First-principles data

crystal  symmetry  case  observed  theory  remark  result
VGaGe₂  P6₃mc, No. 186  -  -  DFT-r2SCAN  -  formation enthalpy 0.35 eV per atom
SiS2  P21/c  -  -  PBE+D3(BJ)  -  computed energy band gap 2.92 eV
Ba2PbTiO6  P4mm  -  -  DFT-PBE  -  unit-cell edge length a 5.858 Å; lattice constant c 4.345 Å; density 6.968 g cm⁻³; mean nearest-neighbour (NN) spacing 2.161 Å
lithium chromite  C2/m, No. 12  -  LiCrO2 (R-3m): volume = 8.76 Å³/atom (diffraction)  PET-OMat-S (machine-learned potential)  doubtful  volume 9.2 Å^3/atom
ordered Sn₀.₅Ge₀.₅S₀.₅Se₀.₅  -  atomically thin sheet  -  DFT-PBEsol  -  unit-cell edge length a 3.956 Å; cell parameter along the b axis 4.173 Å; mean nearest-neighbour (NN) spacing 2.529 Å; out-of-plane distance between the outermost atoms 8.101 Å; d_min(Ge–first shell) 2.392 Å; longest Ge–X distance (X = first-shell neighbor) 2.642 Å
ordered Ge₀.₁₂₅Si₀.₈₇₅  Amm2, No. 38  +1% biaxial strain in the (100) plane, other dimensions held  -  DFT (LDA)  -  electron effective mass m* 0.32 m_0
lead metastannate  Pm-3m, No. 221  on the lattice of PbTiO3  unstrained PbSnO3 (Fd-3m): band gap = 2.8 eV (powder, UV-vis diffuse reflectance)  HSEsol  -  computed minimum direct band gap 4.045 eV
ordered YSc₀.₅Ga₀.₅N₂  R3m, No. 160  -  -  PET-OMat-S+D3(BJ) (machine-learned potential)  -  bulk modulus K 177 GPa
NdMn2Si2  I4/mmm  +2% uniaxial strain along [001]  -  DFT-PBEsol  -  average strain perpendicular to the loading direction -0.583 %
ordered Hf₀.₂₅Zr₀.₂₅Ti₀.₅O₂  C222, No. 21  -  -  SevenNet-0 (machine-learned potential)  -  volume 13.2 Å^3/atom
diiridium phosphide  Fm-3m, No. 225  -  -  DFT-PBE  -  density of states N(E) averaged over approximately EF ± 0.2 eV 0.306 states/eV per atom; Fermi-surface average of vF 9.747 10⁵ m/s
wurtzite beryllium selenide  -  -  -  GFN1-xTB (tight binding)  -  energy difference ΔE with respect to the zincblende phase 9.82 meV/atom
Cu3Mn  Pmmm  -  -  DFT-PBEsol  -  longest Mn–X distance (X = first-shell neighbor) 2.575 Å
Cs2ClBr  P4/mmm  -  -  DFT-PBE  -  formation enthalpy -1.89 eV per atom
V₃NaK₂O₉  Pm, No. 6  -  -  PBE+U  -  unit-cell edge length a 9.148 Å; cell parameter along the b axis 3.339 Å; lattice constant c 15.05 Å; angle between the a and c axes of the conventional cell 105.9 °
AlZr  P4/mmm, No. 123  -1.6% uniaxial strain along [001]  unstrained AlZr (Cmcm): band gap = 0 eV (metallic, no gap)  DFT-PBEsol  -  computed energy band gap 0.00 eV